{"compound": "Pb₂SnTiO₆", "space_group": "P4mm, #99", "system": "uniaxially strained by -2% along [100]", "method": "PET-OMAD-S (machine-learned potential)", "E_strained − E_unstrained [meV per atom]": 3.225, "uniaxial stress (tension positive) [GPa]": -3.927}
{"compound": "rock-salt magnesium monosulfide", "experimental value": "volume 17.61 Å³/atom (diffraction)", "method": "revPBE", "V/N [Å³ per atom]": 18}
{"compound": "SnSi₂", "space_group": "P3m1, #156", "method": "HSEsol", "computed direct band gap [eV]": 0.652}
{"compound": "MnZnTi₂O₆", "space_group": "R3, #146", "method": "MACE-MPA-0 (machine-learned potential)", "remark": "without LO-TO splitting", "ω_max(Γ) [cm^-1]": 671}
{"compound": "lonsdaleite (carbon)", "space_group": "P6₃/mmc, #194", "system": "(0001) biaxial strain, ε = +1%", "experimental value": "unstrained C (phase not stated): band gap 5.5 eV (indirect)", "method": "GW (G0W0@PBE)", "computed energy gap [eV]": 4.6}
{"compound": "Pb₂TiNbO₆", "space_group": "Pmm2, #25", "method": "PBEsol", "heat of formation [eV per atom]": -2.3}
{"compound": "LuAlHfO5", "space_group": "Amm2", "method": "r2SCAN", "V/N [Å³ per atom]": 13}
{"compound": "cubic strontium hafnium oxide", "experimental value": "band gap 6.1 eV (cubic perovskite)", "method": "LDA (VWN)", "computed energy gap [eV]": 3.6}